Simulation summary

Q: What does PBE+rVV10L give for an isolated sheet of MgSnS2 (uniaxial Δa/a_0 = +4% at fixed transverse dimensions, with a the shortest lattice vector) (remark: doubtful)?
A: The ionisation energy is 6.13 eV.

Q: What does HSE06@PBE give for 2H-WSSe (space group P63mc)?
A: The computed lowest direct bandgap is 2.269 eV.
As measured, WSSe (alloy, P63/mmc) has an optical gap of 1.77 eV (1 layer, micro-photoluminescence peak).

Q: What does GGA-PBEsol give for MoPt2-type VNi2?
A: The unit cell dimension a is 2.495 angstrom, the cell parameter along the b axis is 3.521 angstrom, the cell parameter along the c axis is 7.503 angstrom, the crystallographic density D_x is 8.479 g/cm^3 and the mean nearest-neighbour distance is 2.487 angstrom.
Measurements on it find a = 2.559, b = 3.549, c = 7.641 Å (diffraction, on the paper's own axes).

Task: estimate the optB88-vdW result for NaCl-type indium monoselenide.
Answer: density of electronic states g(E) within roughly 0.2 eV on either side of the Fermi level 0.525 states/eV per atom, avg. Fermi velocity v_F 7.980 10⁵ m/s and energy relative to the C2/m phase 19.76 meV per atom

Task: estimate the HSE06@PBE result for Ga3AlP2As2 (space group Pm) (-1.6% biaxial strain in the (001) plane).
Answer: computed E_g 1.78 eV

Task: estimate the GGA-PBEsol result for GaAlPSb (space group Pmm2, No. 25).
Answer: longest Sb bond length in the first coordination shell 2.611 angstrom

Q: What does LAK give for BePbF4 (space group Pnma, No. 62)?
A: The electron band mass is 0.78 m_0.

Q: What does DFT-LDA give for CuSn2CdO4 (space group Pm, No. 6)?
A: The E_form is -1.19 eV/atom.

Q: What does r²SCAN give for Al2BiSe4 (space group P4/nnc) (on the lattice of Ga2BiSe4)?
A: The electron band mass is 0.57 m_0.

Task: estimate the EAM (force field) result for Co2PdNi2 (space group R-3m, No. 166) ((0001) in-plane biaxial strain of +2%).
Answer: cell volume per atom 12.3 Å3/atom

Q: What does PET-OMat-S (machine-learned potential) give for Y2AlBN4 (space group Pm, No. 6)?
A: The frequency of the lowest Γ-point optical mode (negative values denote imaginary frequencies) is -554.9 1/cm.

Q: What does GGA-PBE give for Li4CoF7 (space group F-43m, No. 216) ((001) in-plane biaxial strain of +1.5%)?
A: The cell volume per atom is 12.3 Å3/atom.